First-principles data

When ordered Sn1.5Ge0.5C (space group #156) (at 2 gigapascals) is calculated with DFT-PBEsol, the volume is 19.0 Å³ per atom.
We ran r2SCAN+SOC on ordered Sn0.5Ge0.25Si0.25 (space group #115) (at 1.5 gigapascals) and found that its volume is 27.4 Å³ per atom.
We ran DFT-PBE on ordered Sc0.5Ga0.5N (space group #156) (under biaxial strain of -2% in the (11-20) plane) and found that its volume is 13.0 Å³ per atom.
When intermetallic CuAl5 (space group #59) is calculated with PET-OMat-S (machine-learned potential), the volume is 15.7 Å³ per atom.
In the lab, Cu (Fm-3m) shows a volume of 11.81 Å³/atom (diffraction). When Cu (space group Fm-3m) is calculated with DFT-PBEsol, the volume is 11.3 Å³ per atom.
When TiPt3S6Se2 (space group #156) (under biaxial strain of -1.2% in the (0001) plane) is calculated with PBE+D3(BJ), the volume is 18.4 Å³ per atom.
We ran DFT (r2SCAN) on ordered Ge0.25Si0.75O2 (space group #10) and found that its volume is 8.2 Å³ per atom.
When the potassium lanthanum ruthenium oxide KLaRu2O6 (space group #38) is calculated with DFT-PBE, the volume is 12.5 Å³ per atom.
When CrVO4 (Cmcm) is measured, the volume is 11.38 Å³/atom (diffraction). We ran DFT-PBE on the chromium vanadium oxide CrVO4 (space group #65) and found that its volume is 9.8 Å³ per atom.
We ran PET-OMAD-S+D3(BJ) (machine-learned potential) on ordered InAs0.5Sb0.5 (space group #115) and found that its volume is 30.3 Å³ per atom.
When AgCl (Fm-3m) is measured, the volume is 21.33 Å³/atom (diffraction). We ran DFT (LDA) on B1 AgCl and found that its volume is 19.2 Å³ per atom.
We ran PET-OMat-S+D3(BJ) (machine-learned potential) on ordered Cs0.5Rb0.5PbI3 (space group #123) and found that its volume is 49.7 Å³ per atom.
We ran DFT-PBE on LiAgSbNbO6 (space group #146) and found that its volume is 11.7 Å³ per atom.
When CuAlCr2S6 (space group R3) is calculated with DFT-PBEsol, the volume is 16.5 Å³ per atom.
When ordered In0.25Ga0.25Al0.5N (space group #156) (under biaxial strain of -2% in the (0001) plane) is calculated with PET-OMat-S+D3(BJ) (machine-learned potential), the volume is 11.6 Å³ per atom.
We ran DFT-PBEsol on intermetallic Pt3Al4 (space group #12) and found that its volume is 16.9 Å³ per atom.
When Pb2ZrTiO6 (space group I4/m) (-1.2% biaxial strain in the (001) plane) is calculated with MACE-MPA-0 (machine-learned potential), the volume is 13.4 Å³ per atom.
When TaRe (space group Cmmm) is calculated with DFT-PBEsol, the volume is 15.9 Å³ per atom.
We ran DFT-PBEsol on the tungsten carbide W3C (space group #62) and found that its volume is 12.9 Å³ per atom.
When ordered Ga1.5Al0.5NAs (space group #35) (under biaxial strain of -1% in the (001) plane) is calculated with DFT-PBEsol, the volume is 16.1 Å³ per atom.
In the lab, Sn2S3 (Pnma) shows a volume of 23.34 Å³/atom (diffraction). We ran DFT (LDA) on ottemannite Sn2S3 (space group #62) and found that its volume is 22.1 Å³ per atom.
We ran MACE-MPA-0 (machine-learned potential) on SrAl2ZrO6 (space group R32) (at 12 GPa) and found that its volume is 9.9 Å³ per atom.
We ran optB88-vdW on MoHfP2 (space group P-3m1) (+1.2% uniaxial strain along [11-20]) and found that its volume is 16.4 Å³ per atom.
When HfTiZr2O8 (space group P-1) (+3% biaxial strain in the (001) plane) is calculated with MACE-MPA-0 (machine-learned potential), the volume is 12.9 Å³ per atom.
When intermetallic TaAl5 (space group #167) (uniaxial strain ∥ [0001]: +1.5%) is calculated with DFT-PBE, the volume is 16.4 Å³ per atom.
We ran PET-OMAD-S (machine-learned potential) on SnCd2Se3 (space group I4/mmm) (+2.4% biaxial strain in the (100) plane) and found that its volume is 24.1 Å³ per atom.
When CuZn (Pm-3m) at ambient pressure is measured, the volume is 12.77 Å³/atom (diffraction). We ran PET-OMAD-S (machine-learned potential) on β-brass (CuZn) (at 10 gigapascals) and found that its volume is 11.5 Å³ per atom.
In the lab, unstrained LiCaAlF6 (P-31c) shows a volume of 11.63 Å³/atom (diffraction). When the lithium calcium aluminum fluoride LiCaAlF6 (space group #163) (under biaxial strain of -1% in the (0001) plane) is calculated with DFT-PBE, the volume is 12.0 Å³ per atom.
We ran DFT-PBE on Fe3Co2Pd (space group P4/mmm) and found that its volume is 12.3 Å³ per atom.
We ran DFT-PBE on the lead titanium tin oxide Pb2TiSnO6 (space group #87) and found that its volume is 13.4 Å³ per atom.
We ran MACE-MPA-0 (machine-learned potential) on the strontium tin zirconium oxide Sr2SnZrO6 (space group #87) and found that its volume is 14.0 Å³ per atom.
When ordered HfSn0.5Ge0.5O4 (space group #65) (under biaxial strain of +0.75% in the (010) plane) is calculated with PET-MAD-S 1.6 (machine-learned potential), the volume is 11.8 Å³ per atom.